DFT results

[GGA-PBEsol] ZnMg₂O₃ in I4/mmm, -0.8% uniaxial deformation along [100]: wavenumber of the lowest-lying optical phonon at the Brillouin zone centre (negative if imaginary) = 160.1 cm-1
[GGA-PBE] GaIn₂PAs₂ in P3m1: wavenumber of the lowest-lying optical phonon at the Brillouin zone centre (negative if imaginary) = 41.72 cm-1
[PBE+D4] MgBaSe₂ in R3̄m, 4 GPa (remark: doubtful): wavenumber of the lowest-lying optical phonon at the Brillouin zone centre (negative if imaginary) = 116.6 cm-1
[GGA-PBE] PtMg₂Li in Fm3̄m, (111) plane strained biaxially by +2%: wavenumber of the lowest-lying optical phonon at the Brillouin zone centre (negative if imaginary) = 132.9 cm-1
[LAK] 2H-germanium: wavenumber of the lowest-lying optical phonon at the Brillouin zone centre (negative if imaginary) = 64.49 cm-1
[SevenNet-l3i5 (machine-learned potential)] BiCrSrCaSe₆ in F4̄3m: wavenumber of the lowest-lying optical phonon at the Brillouin zone centre (negative if imaginary) = -137.8 cm-1
[GGA-PBEsol] ZnHgTe₂ in R3m, (0001) plane strained biaxially by +3%: wavenumber of the lowest-lying optical phonon at the Brillouin zone centre (negative if imaginary) = 27.80 cm-1
[SevenNet-l3i5 (machine-learned potential)] Ni₆PtFe in P4/mmm: wavenumber of the lowest-lying optical phonon at the Brillouin zone centre (negative if imaginary) = 105.2 cm-1
[PET-OMat-S (machine-learned potential)] BiLiGe₂O₆ in P4/mmm, 3 GPa: wavenumber of the lowest-lying optical phonon at the Brillouin zone centre (negative if imaginary) = -199.6 cm-1
[PET-OMat-S (machine-learned potential)] AlTa₄GeC₂ in P6̄m2: wavenumber of the lowest-lying optical phonon at the Brillouin zone centre (negative if imaginary) = 63.54 cm-1
[GGA-PBE] Zn₂SSe in P4̄m2, +2.4% strain along [001], no Poisson relaxation: wavenumber of the lowest-lying optical phonon at the Brillouin zone centre (negative if imaginary) = 80.00 cm-1, average ε_∞ = 6.679, direction-averaged n(0) = 2.584
[non-SCC DFTB (tight binding)] β-tridymite silicon dioxide, +0.8% uniaxial deformation along [0001]: wavenumber of the lowest-lying optical phonon at the Brillouin zone centre (negative if imaginary) = -105.0 cm-1
[GGA-PBEsol] α-quartz germanium oxide: wavenumber of the lowest-lying optical phonon at the Brillouin zone centre (negative if imaginary) = 120.4 cm-1, average ε_∞ = 3.176, direction-averaged n(0) = 1.782, birefringence (n_e − n_o) = 0.031; vs experimental value: refractive index 1.735 (quartz), size of the birefringence 0.04 (hexagonal); GeO2 (P42/mnm): electronic permittivity 4.4 (along c)
[RPBE] rock-salt zirconium mononitride, (001) plane strained biaxially by +3%, remaining dimensions unchanged: wavenumber of the lowest-lying optical phonon at the Brillouin zone centre (negative if imaginary) = 384.4 cm-1
[RPBE] Li3SbO4 in Pmn21: wavenumber of the lowest-lying optical phonon at the Brillouin zone centre (negative if imaginary) = 92.31 cm-1
[PET-OMat-S (machine-learned potential)] AlTaZrC in P3̄m1: wavenumber of the lowest-lying optical phonon at the Brillouin zone centre (negative if imaginary) = 63.97 cm-1
[PET-OMat-S (machine-learned potential)] InCuB₂C₂ in P3̄m1: wavenumber of the lowest-lying optical phonon at the Brillouin zone centre (negative if imaginary) = -97.10 cm-1
[EAM (force field)] Ni7Au in Fm-3m: wavenumber of the lowest-lying optical phonon at the Brillouin zone centre (negative if imaginary) = 92.68 cm-1
[GGA-PBEsol] hexagonal diamond (carbon): wavenumber of the lowest-lying optical phonon at the Brillouin zone centre (negative if imaginary) = 514.4 cm-1
[LDA] K2TaNbO6 in Fm-3m, at 2.5 GPa: wavenumber of the lowest-lying optical phonon at the Brillouin zone centre (negative if imaginary) = 51.60 cm-1, average ε_∞ = 5.923, direction-averaged n(0) = 2.434, birefringence (n_e − n_o) = 0.000; vs experimental value: KTa0.5Nb0.5O3 (alloy): refractive index 2.275 (film, at 488 nm)
[r²SCAN] Al₂GaAs₃ in P3m1, (0001) plane strained biaxially by +2.4%: wavenumber of the lowest-lying optical phonon at the Brillouin zone centre (negative if imaginary) = 65.03 cm-1
[r²SCAN+rVV10] WMoS2Te2 in P-6m2, +1.6% biaxial strain in the (0001) plane, other dimensions held: wavenumber of the lowest-lying optical phonon at the Brillouin zone centre (negative if imaginary) = 26.28 cm-1
[PET-OMat-S (machine-learned potential)] VSc₂S₄Cl₂ in I4/mmm: wavenumber of the lowest-lying optical phonon at the Brillouin zone centre (negative if imaginary) = -87.38 cm-1
[GGA-PBE] AgAlSSe in R3m: wavenumber of the lowest-lying optical phonon at the Brillouin zone centre (negative if imaginary) = 45.78 cm-1
[SevenNet-l3i5 (machine-learned potential)] Cu₂CdO₃ in P3m1: wavenumber of the lowest-lying optical phonon at the Brillouin zone centre (negative if imaginary) = 32.84 cm-1
[PET-OMat-S (machine-learned potential)] GaNi₃Li₂ in R3̄m: wavenumber of the lowest-lying optical phonon at the Brillouin zone centre (negative if imaginary) = 93.81 cm-1
[vdW-DF] HfSnO4 in Cmmm, +1% uniaxial strain along [001]: wavenumber of the lowest-lying optical phonon at the Brillouin zone centre (negative if imaginary) = 108.8 cm-1
[SevenNet-l3i5 (machine-learned potential)] Al₂Cu₂Pt in R3m: wavenumber of the lowest-lying optical phonon at the Brillouin zone centre (negative if imaginary) = 74.51 cm-1
[GGA-PBE] CdIn₂O₄ (cadmium indium oxide) in Fd3̄m, lattice fixed to that of ZnIn₂O₄: wavenumber of the lowest-lying optical phonon at the Brillouin zone centre (negative if imaginary) = 70.63 cm-1
[MACE-MPA-0 (machine-learned potential)] ScY2Al3N6 in P3m1: wavenumber of the lowest-lying optical phonon at the Brillouin zone centre (negative if imaginary) = -33.92 cm-1
[MACE-MPA-0 (machine-learned potential)] AlTi₃Cu₄ in Im3̄m: wavenumber of the lowest-lying optical phonon at the Brillouin zone centre (negative if imaginary) = -64.73 cm-1
[PET-OMat-S (machine-learned potential)] LiNaP₂Se₄ in Cm: wavenumber of the lowest-lying optical phonon at the Brillouin zone centre (negative if imaginary) = 17.42 cm-1